DFT results

GGA-PBE gives ordered In0.75Ga0.25P [P-4m2, No. 115] (+1.6% biaxial strain in the (001) plane) a volume of 25.4 A^3/atom.
GGA-PBE predicts that PdSnSb2 [R3m, No. 160] has a volume of 32.1 A^3/atom.
PET-OMat-S (machine-learned potential) gives Pt3Cd3Ga2 [Pmm2, No. 25] a volume of 18.1 A^3/atom.
DFT-LDA predicts that C14 ScFe2 [P63/mmc] (-1% biaxial strain in the (0001) plane) has a density of electronic states g(E) within roughly 0.4 eV on either side of the Fermi level of 1.153 states/eV per atom, a spin polarization near the Fermi level of -4.81 % and a largest atomic spin magnetic moment of 1.176 μB.
GGA-PBEsol predicts that Sr2ZnWO6 [P21/c] (+0.75% uniaxial strain along [010]) has a theoretical lowest direct bandgap of 3.157 eV.
GGA-PBE gives CuAu-I Ga0.5Al0.5As (+2% biaxial strain in the (001) plane) (remark: doubtful) an average high-frequency dielectric constant of 12.92 and a n_∞ (orientational average) of 3.595.
HSE06@PBE predicts that SnF4 [I4/mmm] (-1.6% biaxial strain in the (001) plane) has a theoretical lowest direct bandgap of 5.777 eV.
GGA-PBEsol predicts that MnTe [P63/mmc, No. 194] (remark: not the ground state; doubtful) has a volume of 20.1 A^3/atom. In experiments on MnTe (Fm-3m), the volume is 26.73 Å³/atom (diffraction).
GGA-PBE predicts that PdPtGeSi [Pm, No. 6] has an E_form of -0.53 eV atom⁻¹.
GGA-PBE predicts that Ru5Rh [Pmm2, No. 25] (+1% biaxial strain in the (001) plane) has a longest Ru bond length in the first coordination shell of 2.750 Å and a lattice strain Δd/d_0 of the (001) planes of -0.594 %.
LDA (VWN) predicts that ordered Ta0.5Nb1.5CN [I4/mmm, No. 139] has a density of electronic states g(E) within roughly 0.2 eV on either side of the Fermi level of 0.420 states/eV per atom.
GGA-PBE gives a freestanding sheet of LiGaSSe (on the lattice of InGaSSe) a ⟨d_NN⟩ of 2.461 Å, a height difference Δz between the highest and lowest atoms of 4.158 Å and a mean Li-site bond distance (CN = 4) of 2.553 Å.
PET-OMAD-S (machine-learned potential) gives Sc2CuZnSi4 [P-4m2, No. 115] a Hill-averaged shear modulus G_H of 66.47 GPa, an isotropic Young's modulus in the Voigt–Reuss–Hill (VRH) scheme of 162.0 GPa, a C11 of 180.8 GPa, a C12 of 79.19 GPa, a C13 of 60.27 GPa and a C33 of 124.6 GPa.
DFT-LDA gives Sr2ZrRuO6 [P4/mbm] an E_form of -2.96 eV atom⁻¹.
GGA-PBEsol gives B1 CaS a volume of 22.4 A^3/atom. As measured, it has a volume of 23.03 Å³/atom (diffraction).
MACE-MPA-0 (machine-learned potential) gives CoIr2Si6 [P-3m1] an E_form of -0.48 eV atom⁻¹.